Calculated properties

Q: What does DFT-LDA give for PtV2SnS8 (P2/m)?
A: The computed VBM–CBM gap is 0.00 eV.

Q: What does GGA-PBEsol give for hexaindium heptasulfide (P2_1/m) (uniaxially strained by +1.6% along [010])?
A: The strain-induced change in total energy is 1.239 meV per atom and the uniaxial normal stress (compression negative) is 1.112 GPa.

Task: estimate the PET-OMat-S (machine-learned potential) result for Zr4PdSi4 (zirconium palladium silicide) (C2/m).
Answer: atomic volume 17.4 Å³ per atom

Q: What does rev-vdW-DF2 give for ZrS2I2 (P-1) (biaxially strained by +0.5% in the (001) plane)?
A: The computed minimum vertical band gap is 1.186 eV.

Task: estimate the GGA-PBEsol result for CePt2Zn3 (P6/mmm).
Answer: formation enthalpy -0.64 eV/atom

Q: What does GGA-PBEsol give for A15 V3Sn (Pm-3n) (uniaxially strained by -2.4% along [111])?
A: The computed VBM–CBM gap is 0.00 eV.
When unstrained V3Sn (Pm-3n) is measured, the band gap is 0 eV (a metal, no gap).

Task: estimate the PET-OMat-S (machine-learned potential) result for HfZrVS6 (hafnium zirconium vanadium sulfide) (P312) (remark: doubtful: it includes the strain energy of another functional's geometry).
Answer: formation enthalpy -1.26 eV/atom

Task: estimate the DFT-LDA result for VAlO3 (vanadium aluminum oxide) (P6_3/mmc) (parallel spin configuration).
Answer: atomic volume 9.4 Å³ per atom

Q: What does r2SCAN+SOC give for Ca2RuIrO6 (calcium ruthenium iridium oxide) (C2/m)?
A: The DOS within ~0.2 eV of EF is 0.379 states/eV per atom, the maximum local spin moment is 1.408 μ_B and the largest orbital moment magnitude on any atom is 0.152 μ_B.

Q: What does GGA-PBEsol give for Cu3NiTe4 (copper nickel telluride) (P-43m)?
A: The DOS within ~0.2 eV of EF is 0.637 states/eV per atom.

Q: What does HSE06 hybrid DFT give for Ga2Ti2O7 (gallium titanium oxide) (C2/m)?
A: The computed minimum vertical band gap is 4.948 eV.

Q: What does GGA-PBEsol give for intermetallic Gd3Al (P4mm) (remark: not the ground state)?
A: The net spin moment is 0.00 μB per atom.

Q: What does r2SCAN0 give for AsS2 (C2)?
A: The computed minimum vertical band gap is 4.001 eV.

Task: estimate the GGA-PBEsol result for MnP-type nickel monosilicide (Pnma) ([001], [100] shear strain component = +1.8%).
Answer: computed VBM–CBM gap 0.00 eV
As measured, unstrained NiSi (Pnma) has a band gap of 0 eV (a metal, no gap).

Task: estimate the MACE-MPA-0 (machine-learned potential) result for Ti2RuFeO6 (Cm) (remark: doubtful: it relaxed to a cell whose proportions differ from the given one's by over 8%).
Answer: min. optical phonon freq. at Γ (imag. as negative) 36.47 cm-1

Q: What does r2SCAN meta-GGA give for intermetallic AgCoCu2Al6 (P3m1)?
A: The atomic volume is 14.9 Å³ per atom.

Q: What does HSE12s give for Co7CuN2 (cobalt copper nitride) (P4/mmm)?
A: The net spin moment is 1.24 μB per atom.

Q: What does PET-OMat-S (machine-learned potential) give for MnB2SiO6 (R-3)?
A: The min. optical phonon freq. at Γ (imag. as negative) is 176.2 cm-1.

Q: What does GGA-PBEsol give for intermetallic CaCuBi (F-43m)?
A: The computed VBM–CBM gap is 0.00 eV.

Q: What does GGA-PBEsol give for Ru8Ag (I4/mmm)?
A: The mass density is 11.96 g/cm3, the average nearest-neighbor distance is 2.571 angstrom, the lattice parameter a is 9.675 angstrom, the lattice constant c is 2.719 angstrom and the average distance from the Ru site to its 10 nearest neighbors is 2.660 angstrom.

Task: estimate the mBJ result for Ca4Hf3O10 (calcium hafnium oxide) (I4/mmm) (constrained to the Sr4Hf3O10 lattice).
Answer: electron effective mass m* 0.74 m0

Q: What does r2SCAN meta-GGA give for Ag2HgGeSe4 (Pmn2_1) (biaxially strained by +2% in the (001) plane)?
A: The lattice parameter a is 8.408 angstrom, the b-axis length is 7.520 angstrom, the lattice constant c is 6.878 angstrom, the mass density is 6.147 g/cm3, the average nearest-neighbor distance is 2.489 angstrom and the shortest center-to-vertex distance in the Hg coordination polyhedron is 2.666 angstrom.

Q: What does SevenNet-0 (machine-learned potential) give for intermetallic MgNi5 (Cmmm)?
A: The formation enthalpy is -0.04 eV/atom.

Task: estimate the r2SCAN meta-GGA result for CdZn3S3Se (Amm2).
Answer: computed minimum vertical band gap 1.601 eV

Task: estimate the r2SCAN meta-GGA result for Y3Cr5O12 (yttrium chromium oxide) (Ia-3d).
Answer: maximum local spin moment 2.635 μ_B

Task: estimate the mBEEF result for PuGe3 (Pm-3m) (remark: not the ground state; doubtful: it includes the strain energy of another functional's geometry).
Answer: formation enthalpy -0.43 eV/atom

Task: estimate the r2SCAN meta-GGA result for Sc3Hf2ZrRu3Ir3 (Imm2) (biaxially strained by -1.5% in the (010) plane).
Answer: computed VBM–CBM gap 0.00 eV

Q: What does PET-OMat-S (machine-learned potential) give for FeZnZr2O6 (iron zinc zirconium oxide) (R3)?
A: The elastic stiffness c44 is 17.52 GPa, the ν_VRH is 0.422, the longitudinal wave velocity of the polycrystalline aggregate is 5.742 km s⁻¹, the speed of sound (shear waves, polycrystal) is 2.106 km s⁻¹ and the Debye temperature from elastic constants is 309.6 K.

Task: estimate the r2SCAN+D3(BJ) result for CH3N3O2S (P-1) (remark: doubtful).
Answer: reciprocal of the direction-averaged inverse hole effective mass 4.455 m0

Task: estimate the HLE17 result for ZnInGaSe3Te (P1).
Answer: computed minimum vertical band gap 1.581 eV

Task: estimate the PET-OMat-S (machine-learned potential) result for FePt2Ni (Pmmm).
Answer: atomic volume 13.2 Å³ per atom

Q: What does r2SCAN+rVV10 give for Ta2Co2SiGe (Pm)?
A: The formation enthalpy is -0.04 eV/atom.